formula  symmetry  system  theory  remark  computed Eg [eV]  observed
brownmillerite Sr2In2O5  -  uniaxial [001] strain of +2%, laterally clamped  DFT (r2SCAN)  -  1.48  -
KRbLaYTe4  P2/m  -1.6% biaxial strain in the (001) plane  DD-RSH-CAM  -  2.36  -
HgPbS  P3m1  -  HSE12s  doubtful: it relaxed to a cell whose proportions differ from the given one's by over 8%  0.95  -
triclinic Mg2V2O7  -  (010)-plane biaxial strain: -1%  DD-r2SCANH  -  5.46  -
TaZr3CN3  Pmm2  using the HfZr3CN3 cell parameters  DFT (PBEsol)  -  0.00  -
HfSnO4  P-421m  2 + 2 superlattice  WC  -  2.44  -
NiAl2  P2_1/m  -  rVV10  -  0.00  -
Ti8NbVCo2  I4/mmm  under biaxial strain of +3% in the (001) plane, other dimensions fixed  DFT (r2SCAN)  -  0.00  -
stannite Cu2CdSnS4  -  -  mBJ  -  0.56  band gap = 1.29 eV (stannite, direct)
SrZnO2  R-3m  -  DD-RSH-CAM+SOC  -  5.56  SrZnO2 (Pnma): band gap = 3.95 eV (nanostructure, optical absorption edge)
ordered W0.75Mo0.25STe  P3m1  (0001)-plane biaxial strain: -2%  HISS  -  0.00  -
Rb2Li2ThO4  C2/m  (010)-plane biaxial strain: +2.25%  r2SCAN+D3(BJ)-ATM  -  4.11  -
Zn6TiO8  Fm-3m  -1.5% uniaxial strain along [111]  DFT (PBEsol)  -  1.43  -
NaAu  Fm-3m  -  GLLB-SC  -  3.28  -
ordered Sn0.4Si0.6  R3m  -  hybrid DFT (HSE06)  -  0.39  -
ordered BCl0.5Br2.5  Pm  P = 2 GPa  DFT (r2SCAN)  -  3.93  -
ordered KNa0.5Li0.5Te0.75Se0.25  Fmm2  -  GW (G₀W₀@r2SCAN)  -  3.91  -
ordered Cd0.2Hg0.4Zn0.4Te  R3m  -  hybrid DFT (HSE06)  -  0.87  -
Ca2AgAlS4  I-42m  -  evGW0@r2SCAN  -  3.63  -
Li3ClI2  Imm2  (001)-plane biaxial strain: +1.5%  hybrid DFT (HSE06)  -  5.23  -
InBi  P4/nmm  [100], [001] shear strain component = +2.25%  hybrid DFT (HSE06)  -  0.00  -
ordered Mg0.5Zn0.5O  P-4m2  under biaxial strain of +2% in the (001) plane, other dimensions fixed  B3LYP  -  3.75  Mg0.5Zn0.5O (alloy): band gap = 4.5 eV (film)
BaPbI  R-3m  +2% strain applied along the [11-20] axis  HSE06+D3(BJ)  -  0.00  -
Ca2CdC3N6  C2/m  -  DSH  -  5.36  -